Computed values

r2SCAN gives monoclinic Ag2CO3 (silver carbonate) (space group C2/m, no. 12) (at 5 gigapascals) a computed E_g^dir of 0.729 eV.
PBE+D3(BJ) predicts that trigonal Nb2W2SSe7 (space group P3m1, no. 156) (at 4 gigapascals) has a ΔV/V of -6.148 %.
PBE+D3(BJ) predicts that rhombohedral In2NBr (space group R3m, no. 160) (remark: doubtful) has a hole conductivity effective mass (directional harmonic mean) of 1.155 mₑ.
PBEsol gives beta-lithium arsenate a length of lattice vector a of 6.259 Å, a lattice parameter b of 5.377 Å, a length of lattice vector c of 4.949 Å, a mass per unit volume of 3.185 g/cc and a mean distance to the closest neighbouring atom of 1.793 Å. Experimentally, Li3AsO4 (Pmn21) has a = 6.276 Å (powder X-ray diffraction, on the paper's own axes) and a density of 3.07 g/cm³ (orthorhombic, 288 K).
LDA gives tetragonal SrZrO2Br2 (space group P4mm, no. 99) (remark: doubtful) a hole conductivity effective mass (directional harmonic mean) of 1.489 mₑ.
MACE-MPA-0 (machine-learned potential) predicts that orthorhombic TiO2 (titanium dioxide) (space group Pnma, no. 62) (biaxially strained by -1.5% in the (001) plane) (remark: doubtful) has an E_strain of 2.429 meV atom⁻¹ and an average in-plane stress (tensile positive) of -1.487 GPa.
rev-vdW-DF2 gives PbZnS2 (space group P3m1) a V/N of 23.3 Å³/atom.
PBE gives CaBe2Ge2-type LaNi2As2 a length of lattice vector a of 4.273 Å, a length of lattice vector c of 9.487 Å, a mass per unit volume of 7.787 g/cc, a mean distance to the closest neighbouring atom of 2.573 Å, a smallest first-neighbour distance of nickel of 2.406 Å and a longest Ni bond length in the first coordination shell of 2.457 Å. Experiment gives it c = 9.47 Å (tetragonal CaBe2Ge2-type, diffraction).
PBEsol gives trigonal Ru3Ir (space group P-3m1, no. 164) (biaxially strained by +1% in the (11-20) plane) a N(E) within ~0.2 eV of E_F of 0.833 states/eV per atom, an E_strain of 6.124 meV atom⁻¹ and an average in-plane stress (tensile positive) of 7.337 GPa.
WC gives CaCu5-type LaNi5 (space group P6/mmm) (at 4 GPa) (remark: doubtful: the smearing may have much effect on the result) a magnetization M of 0.06 Bohr magnetons per atom.
PBEsol predicts that orthorhombic VCrN2 (space group Pmm2, no. 25) (in the NbCrN2 lattice) has a magnetization M of 0.08 Bohr magnetons per atom.
PET-OMat-S (machine-learned potential) predicts that rhombohedral Ru4C3Si (space group R3, no. 146) has a softest optical mode frequency at q = 0 (negative if unstable) of 109.6 1/cm.
HSE03 gives Bi2O3 (space group R-3c) (on the lattice of Tl2O3) a computed E_g^dir of 3.120 eV. Experimentally, unstrained Bi2O3 (β, tetragonal, P-421c) has a band gap of 2.58 eV.
PBEsol gives rhombohedral Tl3AsS3 (space group R3m, no. 160) (biaxially strained by +1% in the (11-20) plane) a softest optical mode frequency at q = 0 (negative if unstable) of 23.23 1/cm.
PBEsol gives Au4InBi (space group R3) (-1.5% biaxial strain in the (0001) plane) a V/N of 20.1 Å³/atom.
PBEsol predicts that monoclinic LiNbO2S (space group Cc, no. 9) has a V/N of 13.2 Å³/atom.
LDA (VWN) predicts that hexagonal V10Sn3Si3 (space group P-62m, no. 189) has a N(E) within ~0.4 eV of E_F of 0.880 states/eV per atom.
r2SCAN+D3(BJ) predicts that cubic YRh3C (space group Pm-3m, no. 221) (under uniaxial strain of +3% in the [111] direction) (remark: without LO-TO splitting) has a maximum zone-center phonon frequency (no LO-TO splitting) of 337 1/cm.
PET-MAD-S 1.6 (machine-learned potential) predicts that ε-FeSi (space group P213) (+1% biaxial strain in the (111) plane) has a V/N of 10.9 Å³/atom.
PBEsol predicts that half-Heusler VFeSb (in the NbFeSb lattice) has a compression modulus of 118 GPa.
PBEsol predicts that tetragonal Mg2CdZnO4 (space group P4/mmm, no. 123) (biaxially strained by -1% in the (110) plane) has a length of lattice vector a of 4.397 Å, a length of lattice vector c of 4.358 Å, a mass per unit volume of 5.723 g/cc, a mean distance to the closest neighbouring atom of 2.179 Å, a smallest first-neighbour distance of magnesium of 2.179 Å and a longest Mg bond length in the first coordination shell of 2.199 Å.
PW91 predicts that rhombohedral Li3Ga3NbO8 (space group R-3m, no. 166) (remark: doubtful) has a N(E) within ~0.4 eV of E_F of 0.243 states/eV per atom.
PBE gives MgCo6Ge6 (space group P6/mmm) a formation energy of -0.22 eV atom⁻¹.
PBE gives hexagonal TiWGe (space group P-62m, no. 189) a N(E) within ~0.2 eV of E_F of 0.880 states/eV per atom.